First-principles data

AlGa2P3 (No. 119), +2% biaxial strain in the (001) plane
functional: GW (G0W0 from PBE)
theoretical direct gap Eg,dir: 2.135 eV

Ag2ScAlO4 (No. 187)
functional: MACE-MPA-0+D3(BJ) (machine-learned potential)
elastic stiffness coefficient c44: 26.13 GPa

Ta3Al5 (No. 47)
functional: PET-OMAD-S (machine-learned potential)
Voigt–Reuss–Hill shear modulus: 85.58 GPa
Hill Young's modulus EH: 214.1 GPa

Zr6SiGeO16 (No. 5)
functional: DFT (PBE)
D_calc: 5.632 g/cm3
average nearest-neighbor distance: 1.926 angstrom
cell parameter a: 11.70 angstrom
length of lattice vector b: 5.024 angstrom
c: 10.04 angstrom
conventional unit-cell parameter β: 115.4 °

ScBN2 (No. 156)
functional: MACE-MPA-0 (machine-learned potential)
remark: doubtful: the cell is unstable against strain in DFT
elastic stiffness coefficient c11: 167.5 GPa
elastic stiffness coefficient c12: 218.1 GPa
elastic stiffness coefficient c13: 139.1 GPa
elastic stiffness coefficient c33: 341.2 GPa
elastic stiffness coefficient c44: -33.08 GPa

PbMgSeTe (R3m)
functional: DFT-LDA
remark: doubtful: it includes the strain energy of another functional's geometry
ΔEf: -0.6 eV atom⁻¹

TiNiSb (F-43m)
functional: LAK
theoretical bandgap energy: 0.0 eV

Al5NP2As2 (No. 160)
functional: r2SCAN meta-GGA
volume per atom: 19 Å³ per atom

GeSi2O6 (No. 21)
functional: DFT (PBE)
theoretical direct gap Eg,dir: 4.663 eV

Au2CuInSn (No. 156), -3% biaxial strain in the (11-20) plane
functional: DFT (PBE)
theoretical bandgap energy: 0.0 eV

α-silicon nitride (No. 159), +1% biaxial strain in the (0001) plane
functional: HSE06@PBE
theoretical direct gap Eg,dir: 5.958 eV
expt.: unstrained Si3N4 (P31c): optical gap 5.6 eV (powder, diffuse reflectance edge)

CdCrO2 (No. 65)
functional: DFT (PBEsol)
theoretical bandgap energy: 0.0 eV

PtS2 (P63/mmc)
functional: MACE-MPA-0 (machine-learned potential)
remark: doubtful: it includes the strain energy of another functional's geometry
ΔEf: 0.2 eV atom⁻¹
expt.: PtS2 (P-3m1): formation enthalpy -26.4 kcal/mol, or -0.382 eV/atom (298 K)

MgMnSe2 (No. 8), +0.5% biaxial strain in the (001) plane
functional: PET-OMat-S+D3(BJ) (machine-learned potential)
volume per atom: 25 Å³ per atom

ZnTe (P63mc)
functional: DFT (PBE)
directional harmonic mean hole mass ⟨1/mh*⟩⁻¹: 0.189 m_0
expt.: ZnTe (F-43m): hole mass 0.68 m_e

TaNbAsP (No. 44), at 7.5 GPa
functional: DFT-LDA
remark: doubtful
average Fermi velocity: 3.349 10⁵ m/s

SnGe6Si (P3m1)
functional: DFT (PBEsol)
volume per atom: 24 Å³ per atom

LaLuTa2O8 (P2)
functional: DFT-LDA
remark: doubtful: it includes the strain energy of another functional's geometry
ΔEf: -3.5 eV atom⁻¹

CsPbFBr2 (No. 123), -0.75% uniaxial strain along [110]
functional: DFT-LDA
directional harmonic mean hole mass ⟨1/mh*⟩⁻¹: 0.157 m_0
strain energy per atom: 0.105 meV atom⁻¹
uniaxial stress (tension positive): -0.112 GPa

FeCoNi2 (No. 25)
functional: DFT (PBEsol)
volume per atom: 11 Å³ per atom

WZrSiGe (No. 25), on the lattice of WTiSiGe
functional: revTPSS
density of states within about 0.2 eV of the Fermi energy: 0.375 states/eV per atom

Rb2PtC2 (No. 164), on the lattice of Cs2PtC2
functional: HSE06@PBE
theoretical bandgap energy: 1.7 eV

IrCo2Ni (P4/mmm), at 12 GPa
functional: MACE-MPA-0 (machine-learned potential)
wavenumber of the lowest-lying optical phonon at the Brillouin zone centre (negative if imaginary): 122.9 cm-1

galena (lead sulfide), +0.75% biaxial strain in the (001) plane
functional: optB86b-vdW
remark: without LO-TO splitting
highest-frequency Γ mode without LO–TO splitting: 74 cm-1
expt.: unstrained PbS (Fm-3m): highest zone-centre phonon 65.04 cm⁻¹ (300 K, zone-centre TO phonon)